According to r2SCAN+rVV10, Ge2Te3 (P-31m) has an electronic DOS g(EF) of 0.389 per eV per atom. According to r²SCAN, L12 Pt3Cu (Pm-3m) has a heat of formation of -0.14 eV/atom. According to r²SCAN, Fe3Co3Si2 (Pmmm) has a magnetic moment per atom of 1.38 μB per atom. Measurements on Fe1.5Co1.5Si (alloy, Fm-3m) find a saturation moment per atom of 1.405 μB (1.8 K, SQUID magnetometry). At the r2SCAN+rVV10 level, 4H-gallium selenide (orbitals: Ga Se) shows a relative Ga-p weight at the conduction band edge of the isolated layer of 21 %, a Se s-projected share of the lowest unoccupied states of the isolated monolayer of 22 % and a relative Se-p weight at the conduction band edge of the isolated layer of 23 %. According to r²SCAN, the (111) surface of Ir2NbAl (Fm-3m) has a surface energy of 1.30 J/m². At the GW (G0W0 from r2SCAN) level, Al2Si2O7 (C2/c) (start: r²SCAN) shows a calculated VBM–CBM gap of 8.88 eV. According to r²SCAN, Pr2Ni3Ga (R-3m) (remark: 4f moments left out) has a magnetic moment per atom of 0.00 μB per atom. According to HSE06 with spin-orbit coupling, HfSi2O6 (P42/mnm) has a difference between the direct and fundamental band gaps (HSE06+SOC) of 0.00 eV and a SOC-induced band gap narrowing (HSE06) of -0.01 eV. According to r2SCAN+rVV10, K2Pt3SnSe6 (P-3m1) has a bulk modulus B0 of 30 GPa. According to r2SCAN+rVV10, the (3-1-21) surface of PKU-5 (Al4B6O15) has a surface energy of 1.23 J/m². At the r²SCAN level, the (111) W2BeB surface (Amm2) shows a surface energy of 3.19 J/m². According to HSE06, Ba2ZnTeO6 (R-3m) has a calculated smallest valence-to-conduction band separation at the same k-point of 4.06 eV, a density of 6.64 g/cm^3 and a formation energy ΔEcp relative to the most competing phases of -25 meV/atom. At the r2SCANh level, Ag16Zn8SnSi7O32 (P1) shows a heat of formation of -1.55 eV/atom. At the r²SCAN level, the neutral Sr vacancy (VSr) in SrMg2Ag (Cmcm) shows a change in total cell magnetization due to one vacancy of 0.00 μB. According to HSE06, Ga14AlTiO24 (P1) has a calculated VBM–CBM gap of 1.51 eV. At the r2SCAN+U level, Zn3Ni3(AsO4)4 (P21/c) shows a heat of formation of -1.47 eV/atom.